DFT results

When TiAu2 (I4/mmm) is measured, the volume is 16.74 Å³/atom (diffraction). r2SCAN meta-GGA gives tetragonal TiAu2 in I4/mmm a cell volume per atom of 16.9 Å³ per atom.
r2SCAN meta-GGA predicts that BaRe2P2 in I4/mmm has a magnetization M of 0.00 Bohr magnetons per atom.
DFT (PBE) gives BiNbHTe in R3m a magnetization M of 0.00 Bohr magnetons per atom.
r2SCAN+rVV10 gives Tl2PdSe2 in Cmcm a cell volume per atom of 26.5 Å³ per atom.
r2SCAN meta-GGA predicts that olivine-type Mg2SiS4 in Pnma has a formation energy per atom of -1.33 eV/atom.
r2SCAN, of the electrons alone, at long wavelengths predicts that monoclinic Sr2ScSbO6 in P21/c has an optical index n of 1.974 and an optical birefringence of 0.009.
Experimentally, KReO4 (tetragonal, I41/a) has a density of 4.68 g/cm³. r2SCAN meta-GGA predicts that tetragonal KReO4 in I41/amd has a mass density of 4.15 g/cc and a crystal binding energy relative to isolated atoms of 5.32 eV/atom.
optB86b-vdW gives orthorhombic Na5Bi4Te in Pmmm a formation energy per atom of -0.39 eV/atom.
r2SCAN+rVV10 gives monoclinic Ba3Cd2As4 in C2/m a −Re(ε)/Im(ε) at a wavelength of 800 nm of 0.00.
r2SCAN meta-GGA predicts that trigonal CuZnAl in P-3m1 has a cell volume per atom of 13.4 Å³ per atom.
r2SCAN meta-GGA predicts that monoclinic AlRhO3 in C2/m has an εs of 8.5.
PBEsol, harmonic gives BaAgCu3Se3 in Cmcm (element: Cu) a DFT-PBEsol per-axis ⟨u²⟩^(1/2) of Cu at T = 298 K of 0.148 Å.
vdW-DF-cx gives rhombohedral LiHF2 in R-3m a cell volume per atom of 8.7 Å³ per atom.
Experiment gives NbS2 (phase not stated) a formation enthalpy of -356 kJ/mol, or -1.23 eV/atom (298.15 K). rev-vdW-DF2 gives 2H-NbS2 in P63/mmc a formation energy per atom of -1.14 eV/atom.
Measurements on C (P63/mmc) find a density of 2.26 g/cm³ (hex) and a cohesive energy of 7.37 eV per atom (graphite, approximate). r2SCAN+rVV10 gives graphite (C) in P63/mmc a mass density of 2.28 g/cc, an energy above the lowest-energy combination of other phases of 0 meV per atom, a crystal binding energy relative to isolated atoms of 7.71 eV/atom and a Fermi-level density of states of 0.00 per eV per atom.
DFT (PBEsol) gives L12 LiAl3 a full-QHA αV/3 at 300 K (PBEsol) of 20.5 ppm/K, a PBEsol thermal expansion mode cancellation ratio −α_neg/α_pos at 300 K of 0.0 % and a PBEsol product Bα_L² of the 0 K bulk modulus and the squared mean linear expansivity at 300 K of 22.9 J/(m³ K²).